Calculated properties

Cd6SeS3Te2 (space group No. 5), sheared by +1.2% between the [100] and [010] axes
functional: GGA-PBEsol
remark: without LO-TO splitting
maximum zone-center phonon frequency (no LO-TO splitting): 266 cm^-1

CoAs (space group No. 62)
functional: HSE06
electronic density of states near the Fermi level (within about 0.4 eV): 0.334 states/eV per atom
highest Γ-point phonon frequency of the simulation cell: 315.4 cm^-1

BaCdTe2 (space group I-4m2), on the lattice of BaCuTe2
functional: WC
electronic density of states near the Fermi level (within about 0.2 eV): 0.172 states/eV per atom
average Fermi velocity: 5.320 10⁵ m/s

BaRh2GeAs (space group No. 42)
functional: r2SCAN+SOC
mean atomic volume: 21.6 Å^3/atom

CaHfN2 (space group No. 166)
functional: GGA-PBEsol
remark: without LO-TO splitting
maximum zone-center phonon frequency (no LO-TO splitting): 623 cm^-1

isoferroplatinum (FePt3)
functional: r²SCAN
remark: not the ground state
mean atomic volume: 14.7 Å^3/atom
lab value: volume = 14.42 Å³/atom (diffraction)

cubic CaZrO3 (space group No. 221)
functional: LDA
mean atomic volume: 13.5 Å^3/atom
lab value: volume = 12.99 Å³/atom (diffraction)

NaLuPoTe (space group No. 160), m/n superlattice, m = 1, n = 1
functional: HSE06+BSE
remark: doubtful
binding energy of the lowest zero-momentum exciton: 0.352 eV
lowest bright exciton energy: 2.509 eV